| Compound | Space group | System | Theory | Remark | Ionization potential [eV] | experiment |
|---|---|---|---|---|---|---|
| β-GaS | P63/mmc | sheet, 1 layer | rev-vdW-DF2 | - | 6.48 | GaS (P63/mmc): ionisation energy 6.5 eV (ultraviolet photoemission in ultrahigh vacuum) |
| ordered Sb2Se1.5Te1.5 | Cm | sheet, 2 layers | HSE06@PBE | doubtful | 4.77 | - |
| Janus SnSSe | - | sheet, 2 layers | HSE06@PBE | doubtful | 6.30 | - |
| BiSbS3 | Cm | sheet, 1 layer | LDA | doubtful | 6.46 | - |
| (110) alpha-CsCl surface | Pm-3m | 8.6 Å film | HSE06@PBE | - | 6.40 | CsCl (Pm-3m): ionisation energy 7.71 eV (photoelectric threshold) |
| (001) γ-AlH3 surface | - | 8.6 Å film | LDA | - | 5.68 | - |
| CdCl2 | - | Se-on-Cl substitution in a sheet, 1 in 24 | LDA | doubtful | 7.29 | - |
| (110) ZrNF surface | F-43m | 3.6 Å film | HSE06 | - | 6.45 | - |
| (11-20) 2H-InAs surface | - | 8.6 Å film | PBEsol | - | 5.12 | InAs (F-43m): ionisation energy 5.3 eV (photoemission threshold) |
| (11-20) Zn2AsBr surface | R3m | 10.1 Å film | LDA | - | 5.17 | - |
| (110) ordered Ga0.5Al0.5N surface | P4/mmm | 4.1 Å film | PBEsol | - | 4.48 | - |
| AlSe | C2/m | sheet, 4 layers | r2SCAN+D3(BJ) | - | 5.10 | - |
| HCdOCl | P63mc | (11-20) surface, 5.5 Å film | r²SCAN | - | 7.62 | - |
| HfTiO4 | Pc | (010) surface, 14.2 Å film | PBE | - | 7.49 | - |
| Ni3Cl5Br | Cm | sheet, 1 layer | vdW-DF2 | doubtful | 6.66 | - |
| rock-salt CaS | Fm-3m | (001) surface, 8.5 Å film | PBE | - | 4.66 | - |
| (100) ordered Ge0.5Si0.5O2 surface | Cmmm | 15.2 Å film | SCAN | - | 8.36 | - |
| GeSb2Te4 | - | Bi-on-Sb substitution (site 1 of 2) in a sheet, 1 in 8 | r²SCAN | doubtful | 4.65 | - |
| (110) zinc-blende AlAs surface | F-43m | 8.1 Å film | PBE | - | 5.36 | AlAs (F-43m): ionisation energy 6 eV |
| (100) In3NAs2 surface | Imm2 | 8.0 Å film | WC | - | 5.09 | - |
| (100) Li2CN2 surface | I4/mmm | 5.6 Å film | PBE | - | 4.86 | - |
| (110) tetragonal GeS2 surface | I-42d | 13.8 Å film | r²SCAN | - | 6.92 | - |
| Al4SiO8 | C2/m | (001) surface, 14.8 Å film | LDA | - | 6.88 | - |
| (010) ordered GeS0.5Se0.25Te0.25 surface | Cm | 7.9 Å film | PBEsol | - | 4.85 | - |